Computed values

* InCl [Cmcm, orthorhombic]: LDA+SOC volume per atom 25.9 Å3/atom; vs lab value: InCl (P213): volume 29.56 Å³/atom (diffraction)
* ZnSiO3 [Imm2], +2% biaxial strain in the (010) plane: PBEsol+D3 direction-averaged hole mass m$_{h}$ (harmonic mean) 0.951 m0
* Ga6N5P [Cm]: MS2 (remark: doubtful: it includes the strain energy of another functional's geometry) ΔH$_{f}$ -0.28 eV/atom
* InGa$_{2}$AlO$_{6}$ [R3, rhombohedral], R3-type order, 23% pairs of dissimilar atoms: HSE06@PBE computed electronic band gap 3.92 eV
* MoSeTe, two-dimensional (2D) nanosheet, biaxially strained in plane by +1.2%: r2SCAN strain-induced change in total energy 3.801 meV per atom, avg. in-plane σ$_{2D}$ (tension > 0) 1.457 N/m
* B1 InN: PBE (remark: doubtful: the gap is so narrow that the bands may be crossed or inverted) computed smallest direct gap 0.871 eV; vs lab value: InN (P63mc): band gap 0.7 eV (300 K, direct)
* GaBN2 [R3m], at 5 GPa: LDA lowest optical phonon frequency at Γ (imaginary shown as negative) 264.0 cm^-1
* ordered TiS$_{1.25}$Se$_{0.75}$ [P3m1, trigonal], P3m1-type order, 15% pairs of dissimilar atoms: LDA computed electronic band gap 0.00 eV
* CdZn$_{2}$O$_{3}$ [Cm, monoclinic], biaxial ε$_{∥}$ = +3.6%, (001) plane: HSE06@PBE computed electronic band gap 1.42 eV
* BiSbTe$_{3}$, two-dimensional (2D) nanosheet: PBE ΔH$_{f}$ -0.17 eV/atom
* Lu2Y3V2O12 [C2/m]: PBE+U unit cell dimension a 12.15 angstrom, b-axis length 5.738 angstrom, c lattice constant 7.261 angstrom, angle β between the conventional lattice vectors a and c 107.9 deg
* InAlS3 [P63/mmc]: r2SCAN direction-averaged hole mass m$_{h}$ (harmonic mean) 0.916 m0
* B1 HfC, biaxial ε$_{∥}$ = +2%, (001) plane: PBE volume per atom 13.1 Å3/atom
* ordered W$_{0.75}$Mo$_{0.25}$O$_{3}$ [P4, tetragonal]: PBE+U (remark: doubtful) direction-averaged hole mass m$_{h}$ (harmonic mean) 8.001 m0
* ordered Sn$_{0.5}$Ge$_{0.5}$ [F$\bar{4}$3m, cubic], uniaxial strain ε = +1% along [111]: RPBE DOS near E$_{F}$ (about ±0.2 eV) 0.049 states/eV per atom
* RuSi$_{2}$ [Fm$\bar{3}$m, cubic]: PBE volume per atom 15.3 Å3/atom
* Sc$_{2}$MgCdGa$_{2}$O$_{8}$ [Pm, monoclinic]: r2SCAN computed electronic band gap 3.01 eV
* ordered AlSe$_{0.75}$S$_{0.25}$ [P3m1, trigonal]: LDA CBM effective mass 0.48 m0
* WC-type VN [P-6m2]: r2SCAN (remark: doubtful) DOS near E$_{F}$ (about ±0.2 eV) 0.121 states/eV per atom
* Zr$_{2}$VWSe$_{8}$, two-dimensional (2D) nanosheet, biaxially strained in plane by +3.6%: PBEsol (remark: not the ground state) mean distance to the closest neighbouring atom 2.574 angstrom, thickness between the outermost atoms 3.204 angstrom, shortest V–X distance (X in the first shell) 2.542 angstrom, longest V bond length in the first coordination shell 2.558 angstrom
* EuMn$_{6}$Sn$_{6}$ [P6/mmm, hexagonal]: PBE+U ΔH$_{f}$ -0.06 eV/atom
* Li$_{2}$MgSn [Fm$\bar{3}$m, cubic], fixed Li$_{2}$MgPb cell: PBEsol (remark: without LO-TO splitting) highest phonon wavenumber at q = 0 (without LO–TO splitting) 336 cm^-1
* La$_{3}$ScC [Pm$\bar{3}$m, cubic]: PBEsol (remark: without LO-TO splitting) highest phonon wavenumber at q = 0 (without LO–TO splitting) 144 cm^-1
* Cd2Mn2SeTe3 [P3m1]: PBE DOS near E$_{F}$ (about ±0.2 eV) 0.307 states/eV per atom, spin polarization near E$_{F}$ -2.06 %, maximum site-projected spin moment 4.247 μ_B
* ordered Ta$_{0.25}$Nb$_{0.75}$O$_{2}$ [Pmmm, orthorhombic], biaxial ε$_{∥}$ = -1%, (010) plane: PBE unit cell dimension a 2.886 angstrom, b-axis length 7.050 angstrom, c lattice constant 6.955 angstrom, ρ 6.895 g/cc, mean distance to the closest neighbouring atom 2.017 angstrom, shortest O–X distance (X in the first shell) 1.991 angstrom
* LiCu$_{2}$ [I4/mmm, tetragonal]: PBE (remark: doubtful) c lattice constant 8.226 angstrom
* Ga$_{2}$NP [P3m1, trigonal], biaxial ε$_{∥}$ = -4.5%, (0001) plane: PBE unit cell dimension a 3.392 angstrom, c lattice constant 6.029 angstrom, ρ 5.097 g/cc, mean distance to the closest neighbouring atom 2.057 angstrom, shortest Ga–X distance (X in the first shell) 1.972 angstrom, longest Ga bond length in the first coordination shell 2.378 angstrom
* HfGeSi$_{4}$N$_{8}$ [Pm, monoclinic], +2.4% biaxial strain in (001), no Poisson relaxation: GFN1-xTB (tight binding) computed smallest direct gap 2.065 eV
* Ga$_{3}$PSb$_{2}$ [P3m1, trigonal], +3% strain along the [11$\bar{2}$0] axis, no transverse cell relaxation: PBEsol mean distance to the closest neighbouring atom 2.509 angstrom, shortest Sb–X distance (X in the first shell) 2.606 angstrom, longest Sb bond length in the first coordination shell 2.665 angstrom
* Zn$_{5}$SSe$_{2}$Te$_{2}$ [R3m, rhombohedral]: PBE+D3(BJ) (remark: doubtful: it includes the strain energy of another functional's geometry) ΔH$_{f}$ -0.60 eV/atom
* ZrVC$_{2}$ [P4/mmm, tetragonal], +3% biaxial strain in (001), no Poisson relaxation: PBE electronic density of states at the Fermi level N(E$_{F}$) 0.543 states/eV per atom, mean carrier speed at the Fermi energy 3.678 10⁵ m/s, strain-induced change in total energy 33.46 meV per atom, average of the two in-plane principal stresses (tension taken as positive) 15.05 GPa
* LaFeO$_{3}$ [R$\bar{3}$c, rhombohedral], FM: PBE net spin moment 0.64 μB/atom; vs lab value: LaFeO3 (orthorhombic perovskite, Pnma): saturation moment per atom 0.0088 μB (single crystal, in a saturating field, weak ferromagnetic moment of canted antiferromagnet)